{"formula": "wurtzite Si0.5Ge0.5", "sg": "P63mc, no. 186", "xc": "GGA-PBE", "arithmetic mean of the Voigt and Reuss shear moduli [GPa]": 55.76, "isotropic Young's modulus in the Voigt–Reuss–Hill (VRH) scheme [GPa]": 133.6, "energy difference ΔE with respect to the Pmma phase [meV/atom]": 18.92, "Poisson's ratio (Voigt–Reuss–Hill average)": 0.198, "empirical-model Hv [GPa]": 8.420}
{"formula": "Ni2NBr", "sg": "P-6m2", "xc": "GGA-PBE", "calculated E_gap [eV]": 0.00}
{"formula": "cubic Au3Al", "sg": "Pm-3m, no. 221", "case": "constrained to the Au3Mg lattice", "xc": "GGA-PBEsol", "bulk modulus B [GPa]": 139}
{"formula": "SnWS2Se2", "sg": "P3m1", "case": "on the lattice of SnGeS2Se2", "xc": "HSE03", "calculated E_gap [eV]": 0.00}
{"formula": "orthorhombic Fe2Co3Ni3", "sg": "Pmmm, no. 47", "xc": "MEAM (force field)", "arithmetic mean of the Voigt and Reuss shear moduli [GPa]": 91.37, "isotropic Young's modulus in the Voigt–Reuss–Hill (VRH) scheme [GPa]": 238.8}
{"formula": "orthorhombic ZrP5", "sg": "Cmcm, no. 63", "xc": "PET-OMAD-S (machine-learned potential)", "remark": "doubtful: it includes the strain energy of another functional's geometry", "enthalpy of formation [eV/atom]": -0.51}
{"formula": "ScTe2Sb3Se", "sg": "R3m", "case": "-3% biaxial strain in the (10-10) plane, other dimensions held", "xc": "PET-OMat-S (machine-learned potential)", "E(ε) − E(0) [meV/atom]": 17.90, "mean in-plane stress σ∥ (positive = tensile) [GPa]": -3.629}
{"formula": "rhombohedral ordered Cd0.5Hg0.5Te", "sg": "R3m, no. 160", "xc": "GGA-PBEsol", "ρ [g/cm3]": 6.900, "average nearest-neighbor distance [angstrom]": 2.808, "unit cell dimension a [angstrom]": 4.593, "c lattice constant [angstrom]": 22.46, "mean Hg-site bond distance (CN = 4) [angstrom]": 2.817}
{"formula": "Cu2GaAlSe4", "sg": "I-4", "case": "-0.5% uniaxial strain along [001]", "xc": "GGA-PBE", "directional harmonic mean hole mass ⟨1/mh*⟩⁻¹ [m_e]": 0.187}
{"formula": "RuO2", "sg": "P42/mnm", "observed": "volume = 10.45 Å³/atom (diffraction)", "xc": "PET-MAD-S 1.6 (machine-learned potential)", "V/N [Å³ per atom]": 10.4}
{"formula": "MgMnGe", "sg": "P4/nmm", "case": "-2.25% uniaxial strain along [001]", "observed": "unstrained MgMnGe (P4/nmm): ordered moment = 3.3 μB (for Mn, give or take 0.1, if the moments lie in the basal plane, at 2 K, by neutron diffraction)", "xc": "GGA-PBE", "density of states within about 0.2 eV of the Fermi energy [states/eV per atom]": 0.590, "spin polarization near the Fermi level [%]": -28.79, "largest on-site spin moment [μB]": 2.173, "E(ε) − E(0) [meV/atom]": 3.994, "stress along the uniaxial loading direction (positive for tension) [GPa]": -3.404}
{"formula": "Ag2S", "sg": "Pn-3m", "observed": "Ag2S (P21/c): volume = 17.97 Å³/atom (diffraction)", "xc": "PBE+D3", "V/N [Å³ per atom]": 26.3}
{"formula": "rocksalt NaCl", "case": "uniaxial ε_[001] = +2%, ε⊥ = 0", "xc": "revPBE", "E(ε) − E(0) [meV/atom]": 0.308, "stress along the uniaxial loading direction (positive for tension) [GPa]": 0.651}
{"formula": "zinc-blende CdTe", "sg": "F-43m", "case": "-0.75% biaxial strain in the (001) plane", "observed": "unstrained CdTe (F-43m): band gap = 1.45 eV (bulk)", "xc": "HSE06@PBE", "calculated minimum vertical band gap [eV]": 1.350}
{"formula": "orthorhombic Sr2InFeO5", "sg": "Ima2, no. 46", "xc": "PBE+U", "V/N [Å³ per atom]": 14.7}
{"formula": "orthorhombic Eu2Ni5Cu5", "sg": "Pmmm, no. 47", "xc": "PBE+U", "magnetization M [μ_B/atom]": 1.14}
{"formula": "monoclinic ordered Hg0.125Zn0.875Se0.5S0.5", "sg": "Pm, no. 6", "case": "-1% (001) biaxial strain", "xc": "GGA-PBEsol", "electron effective mass m* [m_e]": 0.11}
{"formula": "AgLiClBr", "sg": "P3m1", "xc": "PBE+D4", "V/N [Å³ per atom]": 26.2}
{"formula": "orthorhombic BaPbHf2O6", "sg": "Amm2, no. 38", "xc": "vdW-DF-cx", "calculated E_gap [eV]": 3.51}
{"formula": "tetragonal TiReFeCo", "sg": "P4mm, no. 99", "xc": "LDA", "remark": "doubtful", "magnetization M [μ_B/atom]": 0.47}
{"formula": "rocksalt TaN", "observed": "TaN (P6/mmm): volume = 11.31 Å³/atom (diffraction)", "xc": "GGA-PBEsol", "V/N [Å³ per atom]": 10.5}
{"formula": "PbSn3O4", "sg": "Cm", "case": "at 2 GPa", "xc": "GLLB-SC", "calculated minimum vertical band gap [eV]": 2.430}
{"formula": "rhombohedral ordered Sn0.2Si0.8C", "sg": "R3m, no. 160", "case": "-1.5% (10-10) biaxial strain", "xc": "GGA-PBEsol", "calculated minimum vertical band gap [eV]": 2.315}
{"formula": "hexagonal Rb3Sb", "sg": "P63/mmc, no. 194", "xc": "PET-MAD-S 1.6 (machine-learned potential)", "lowest zone-center optical phonon frequency (negative if imaginary) [cm^-1]": 31.79}
{"formula": "triclinic ordered Mg0.25Cd0.25Zn0.5O", "sg": "P1, no. 1", "case": "P1 ordered phase, 60% dissimilar pairs", "xc": "GGA-PBE", "enthalpy of formation [eV/atom]": -1.62}
{"formula": "monoclinic MnFeCo2Ni4", "sg": "C2/m, no. 12", "xc": "GGA-PBE", "magnetization M [μ_B/atom]": 1.32}
{"formula": "trigonal Ga3PAsSb", "sg": "P3m1, no. 156", "case": "constrained to the In3PAsSb lattice", "xc": "GGA-PBE", "remark": "doubtful: the k-mesh, or the interpolation on it, may be too coarse", "arithmetic mean of the Voigt and Reuss shear moduli [GPa]": 19.28, "isotropic Young's modulus in the Voigt–Reuss–Hill (VRH) scheme [GPa]": 41.35, "elastic stiffness c11 [GPa]": 40.81, "elastic stiffness c12 [GPa]": 9.43, "Poisson's ratio (Voigt–Reuss–Hill average)": 0.072, "polycrystalline longitudinal sound velocity [km s⁻¹]": 3.261}
{"formula": "beta-Si3N4", "sg": "P63/m", "case": "-2.4% biaxial strain in the (10-10) plane, other dimensions held", "xc": "RPBE", "E(ε) − E(0) [meV/atom]": 21.83, "mean in-plane stress σ∥ (positive = tensile) [GPa]": -14.22}
{"formula": "wurtzite GaN", "sg": "P63mc", "case": "at 10 GPa", "observed": "GaN (P63mc) at ambient pressure: volume = 11.52 Å³/atom (diffraction)", "xc": "PET-OMat-S (machine-learned potential)", "V/N [Å³ per atom]": 11.1}
{"formula": "orthorhombic Li2PdO2", "sg": "Immm, no. 71", "case": "uniaxial [010] strain of -2.25%", "observed": "unstrained Li2PdO2 (Immm): volume = 10.41 Å³/atom (diffraction)", "xc": "GGA-PBEsol", "V/N [Å³ per atom]": 10.1}
{"formula": "monoclinic ordered CoCuAl0.5Ga0.5As", "sg": "Pm, no. 6", "xc": "optB88-vdW", "density of states within about 0.2 eV of the Fermi energy [states/eV per atom]": 0.409}
{"formula": "hexagonal YNi4B", "sg": "P6/mmm, no. 191", "xc": "PET-OMAD-S (machine-learned potential)", "V/N [Å³ per atom]": 12.0}